compound  symmetry  system  theory  result  observed
InCuZr  P6<sub>3</sub>/mmc  -  r2SCAN  density 8.150 g/cm³; mean distance to the nearest neighbour 2.769 Å; lattice constant a 4.623 Å; lattice constant c 5.936 Å; mean distance from the Cu site to its 11 nearest neighbours 2.933 Å  -
La2ZnTiO6  R-3  -  r2SCAN  density 6.584 g/cm³; mean distance to the nearest neighbour 2.054 Å; lattice constant a 5.623 Å; lattice constant c 13.46 Å; mean distance from the Ti site to its 6 nearest neighbours 1.954 Å  -
Hf<sub>2</sub>Na<sub>2</sub>O<sub>5</sub>  C2/m  -  r2SCAN  density 5.431 g/cm³; mean distance to the nearest neighbour 2.014 Å; lattice constant a 12.62 Å; lattice constant b 3.858 Å; lattice constant c 6.077 Å; β of the conventional cell 93.72 °  -
Mg2Cd3Se2S3  Cm  -  PBEsol  density 4.228 g/cm³; mean distance to the nearest neighbour 2.502 Å; lattice constant a 13.75 Å; lattice constant b 4.155 Å; lattice constant c 10.14 Å; β of the conventional cell 119.8 °  -
Nb3Co2Mg3  P-62m  -  r2SCAN  density 5.905 g/cm³; mean distance to the nearest neighbour 2.692 Å; lattice constant a 7.330 Å; lattice constant c 2.837 Å; mean distance from the Mg site to its 12 nearest neighbours 2.943 Å  -
Al<sub>7</sub>InN<sub>5</sub>As<sub>3</sub>  Pm  -  r2SCAN  density 4.156 g/cm³; mean distance to the nearest neighbour 2.029 Å; lattice constant a 6.056 Å; lattice constant b 3.490 Å; lattice constant c 11.31 Å; β of the conventional cell 90.67 °  -
Cu<sub>2</sub>B<sub>2</sub>STe<sub>3</sub>  C2  -  r2SCAN  density 5.989 g/cm³; mean distance to the nearest neighbour 2.166 Å; lattice constant a 11.45 Å; lattice constant b 5.601 Å; lattice constant c 5.438 Å; β of the conventional cell 116.4 °  -
Ag<sub>3</sub>Ir  Pm-3m  -  r2SCAN  density 13.12 g/cm³; mean distance to the nearest neighbour 2.847 Å; lattice constant a 4.027 Å; mean distance from the Ag site to its 12 nearest neighbours 2.847 Å  -
CSi3  Pmn21  -  r2SCAN  density 2.762 g/cm³; mean distance to the nearest neighbour 2.004 Å; lattice constant a 3.388 Å; lattice constant b 7.059 Å; lattice constant c 4.839 Å; mean distance from the C site to its 4 nearest neighbours 1.956 Å  -
MoTaTi<sub>2</sub>C<sub>4</sub>  P2/m  -  PBEsol  density 8.561 g/cm³; mean distance to the nearest neighbour 2.160 Å; lattice constant a 5.309 Å; lattice constant b 3.060 Å; lattice constant c 5.325 Å; β of the conventional cell 109.4 °  -
CaGaGeH  P3m1  -  r2SCAN  density 4.353 g/cm³; mean distance to the nearest neighbour 2.077 Å; lattice constant a 4.114 Å; lattice constant c 4.774 Å; mean distance from the Ga site to its first shell of neighbours 1.721 Å  a = 4.151, c = 4.8 Å (diffraction)
AlRh<sub>3</sub>  I4/mmm  -  r2SCAN  density 10.20 g/cm³; mean distance to the nearest neighbour 2.671 Å; lattice constant a 3.831 Å; lattice constant c 7.448 Å; mean distance from the Rh site to its 12 nearest neighbours 2.684 Å  AlRh3 (phase not stated): density 10.089 g/cm³ (X-ray)
BiInRb<sub>2</sub>I<sub>6</sub>  R3  P = 2 GPa  PBEsol  density 5.189 g/cm³; mean distance to the nearest neighbour 3.133 Å; shortest distance from I to its first shell of neighbours 3.014 Å; longest distance from I to its first shell of neighbours 3.157 Å; change in volume -13.51 %  -
Mn2B  I4/mcm  -  r2SCAN  density 7.811 g/cm³; mean distance to the nearest neighbour 2.110 Å; lattice constant a 5.022 Å; lattice constant c 4.070 Å; mean distance from the Mn site to its 15 nearest neighbours 2.446 Å  density 7.18 g/cm³ (tetragonal, theoretical density), a = 5.148, c = 4.208 Å (CuAl2 type, X-ray diffraction)
ScPbO<sub>2</sub>F  P2<sub>1</sub>/m  -  PBEsol  density 6.532 g/cm³; mean distance to the nearest neighbour 2.068 Å; lattice constant b 3.876 Å; lattice constant c 8.007 Å; β of the conventional cell 92.12 °; mean distance from the Sc site to its 4 nearest neighbours 2.029 Å  -
Hg<sub>4</sub>Cd<sub>4</sub>S<sub>7</sub>Se  P3m1  -  r2SCAN  density 6.176 g/cm³; mean distance to the nearest neighbour 2.561 Å; lattice constant a 4.199 Å; lattice constant c 27.39 Å; mean distance from the Hg site to its 4 nearest neighbours 2.569 Å  -
Li3Ag2HgAt6  P31m  -  r2SCAN  density 5.933 g/cm³; mean distance to the nearest neighbour 2.931 Å; lattice constant a 8.442 Å; lattice constant c 7.697 Å; mean distance from the Hg site to its 4 nearest neighbours 3.201 Å  -
Zn2Hf2S5O  P1  -  r2SCAN  density 5.694 g/cm³; mean distance to the nearest neighbour 2.223 Å; lattice constant a 6.034 Å; lattice constant b 6.328 Å; lattice constant c 6.469 Å; mean distance from O to its 4 nearest neighbours 2.548 Å  -
Al<sub>2</sub>CuZr  P4/mmm  -  r2SCAN  density 5.345 g/cm³; mean distance to the nearest neighbour 2.831 Å; lattice constant a 4.046 Å; lattice constant c 3.962 Å; mean distance from the Zr site to its 12 nearest neighbours 2.841 Å  -
Fe2P-type Pt<sub>2</sub>Ge  -  -  r2SCAN  density 16.55 g/cm³; mean distance to the nearest neighbour 2.479 Å; lattice constant a 6.720 Å; lattice constant c 3.563 Å; mean distance from the Pt site to its first shell of neighbours 2.885 Å  a = 6.68, c = 3.53 Å (Fe2P type)
Al<sub>2</sub>GaAs<sub>3</sub>  P31m  -  r2SCAN  density 4.221 g/cm³; mean distance to the nearest neighbour 2.455 Å; lattice constant a 6.932 Å; lattice constant c 6.590 Å; mean distance from the As site to its 4 nearest neighbours 2.458 Å  -
FeLaO<sub>3</sub>  Imma  -  PBEsol  density 7.229 g/cm³; mean distance to the nearest neighbour 2.028 Å; lattice constant a 5.381 Å; lattice constant b 7.607 Å; lattice constant c 5.449 Å; mean distance from the Fe site to its 6 nearest neighbours 1.927 Å  FeLaO3 (orthorhombic perovskite, Pbnm setting, Pnma): density 6.656 g/cm³ (X-ray density)
Hg<sub>3</sub>CdBeTe<sub>5</sub>  P1  -  r2SCAN  density 6.996 g/cm³; mean distance to the nearest neighbour 2.649 Å; lattice constant a 6.393 Å; lattice constant b 7.784 Å; lattice constant c 7.803 Å; mean distance from Cd to its 4 nearest neighbours 2.835 Å  -
NbWSi  Fmmm  -  r2SCAN  density 11.06 g/cm³; mean distance to the nearest neighbour 2.564 Å; lattice constant a 5.020 Å; lattice constant b 8.467 Å; lattice constant c 8.618 Å; mean distance from the Nb site to its 15 nearest neighbours 2.968 Å  -